First-principles data

η-MgZn2 (P63/mmc)
functional: r²SCAN
average volume per atom: 16.0 Å^3/atom
expt.: volume 16.23 Å³/atom (diffraction)

Ag₂CuSn (P2₁/m, #11)
functional: SevenNet-0 (machine-learned potential)
average volume per atom: 17.8 Å^3/atom

Al₅In₃Ga₄As₁₂ (P1, #1)
functional: PET-OMat-S (machine-learned potential)
average volume per atom: 25.0 Å^3/atom

ordered ZnS₀.₅Se₀.₅ (R3m, #160)
functional: GGA-PBE
average volume per atom: 21.8 Å^3/atom

ordered GeSe₀.₅S₁.₅ (C2, #5)
functional: GGA-PBEsol
average volume per atom: 24.3 Å^3/atom

InGaSeTe (Cm)
functional: PET-OMAD-S+D3(BJ) (machine-learned potential)
remark: doubtful: it relaxed to a cell whose proportions differ from the given one's by over 8%
average volume per atom: 24.5 Å^3/atom

beta-cesium chromium trichloride
functional: GGA-PBEsol
remark: not the ground state
average volume per atom: 27.1 Å^3/atom
expt.: CsCrCl3 (P63mc): volume 28.38 Å³/atom (diffraction)

β-magnesium chloride
functional: MACE-MPA-0+D3(BJ) (machine-learned potential)
average volume per atom: 22.2 Å^3/atom
expt.: volume 22.68 Å³/atom (diffraction)

Ga₂AsN (P-4m2, #115)
functional: RPBE
average volume per atom: 17.6 Å^3/atom

SnSSe (P3m1, #156)
functional: LDA
average volume per atom: 23.0 Å^3/atom

NiFe (C2/m, #12)
functional: PET-OMat-S (machine-learned potential)
average volume per atom: 11.2 Å^3/atom
expt.: NiFe (P4/mmm): volume 11.49 Å³/atom (diffraction)

tetragonal sodium niobate (P4/mbm, #127)
functional: GGA-PBE
average volume per atom: 12.2 Å^3/atom
expt.: NaNbO3 (Pbcm): volume 11.88 Å³/atom (diffraction)

CoPt₃Si₄ (Pm, #6)
functional: AM05
average volume per atom: 13.9 Å^3/atom

Rb2SnClI5 (I4mm)
functional: r²SCAN
average volume per atom: 42.6 Å^3/atom

Ta₂MoCo (Fm-3m, #225)
functional: GGA-PBEsol
average volume per atom: 15.2 Å^3/atom

TaWS₃Se (C2/m, #12)
functional: PBE+D3(BJ)
average volume per atom: 18.8 Å^3/atom